First-principles data

Pb2AlBiO6 in Fm-3m
functional: HSE06@PBE
computed minimum direct band gap: 1.726 eV

tantalum ditelluride (TaTe₂) in P6₃/mmc, #194
functional: PBE+D3(BJ)
V/N: 25.3 Å³ per atom
measured: TaTe2 (C2/m): volume = 26.32 Å³/atom (diffraction)

SrSi₆N₈ in Imm2, #44, -1.5% axial strain in the [001] direction
functional: DFT-r2SCAN
computed minimum direct band gap: 4.153 eV

BaAg2ZrTe4 in Cmm2, at 1 GPa
functional: vdW-DF-C09
computed band gap: 0.74 eV

AlB2-type tantalum diboride in P6/mmm, #191
functional: DFT-PBEsol
remark: without LO-TO splitting
ω_max(Γ): 809 cm⁻¹

ScLaBr₄Cl₂ in Pm, #6, +1.5% axial strain in the [001] direction
functional: DFT-r2SCAN
lattice constant a: 8.572 Å
b lattice parameter: 3.779 Å
c-axis lattice parameter: 8.888 Å
ρ: 3.713 g/cm3
mean NN distance: 2.789 Å
minimum first-shell coordination distance d_min of La: 2.805 Å

Sn₃SSe₅ in P3m1, #156
functional: PBE+D3(BJ)
effective mass of electrons: 0.28 m0

AuLaCaSi₃ in Amm2, #38
functional: PET-MAD-S 1.6 (machine-learned potential)
remark: without LO-TO splitting
ω_max(Γ): 433 cm⁻¹

Al₃Ni₂Y in P6/mmm, #191, under biaxial strain of -4.5% in the (112̄0) plane
functional: DFT-PBEsol
remark: doubtful: the average over energy may be far from the value at the Fermi level itself, and can even change the other way
mean density of states in a window of roughly ±0.4 eV centred on EF: 0.485 states/eV per atom

Bi₂Pd₂Ba in P4/mmm, #123
functional: vdW-DF-cx
mean density of states in a window of roughly ±0.2 eV centred on EF: 0.448 states/eV per atom

Nb₂TiHfSi₄ in Pmmm, #47
functional: r2SCAN+rVV10
remark: doubtful: it includes the strain energy of another functional's geometry
ΔHf: -0.41 eV/atom

silver iodide (AgI) in Fm3̄m, #225
functional: PET-OMAD-S (machine-learned potential)
remark: without LO-TO splitting
ω_max(Γ): 70 cm⁻¹
measured: AgI (P63mc): highest zone-centre phonon = 112 cm⁻¹ (nanostructure, Raman scattering)

ReMoS₂Se₂ in P3m1, #156
functional: optB88-vdW
V/N: 19.5 Å³ per atom

Al₂Zr₅C₃ in R3̄m, #166
functional: DFT-PBE
remark: doubtful: it includes the strain energy of another functional's geometry
ΔHf: -0.77 eV/atom

tungsten triselenide (WSe₃) in P4/ncc, #130
functional: DFT-PBEsol
computed band gap: 0.40 eV

Pd₂AuAgLi₂O₄ in Pmm2, #25, under biaxial strain of +2% in the (100) plane
functional: PW91
remark: doubtful: the gap is so narrow that the bands may be inverted
hole conductivity effective mass (directional harmonic mean): 0.533 m0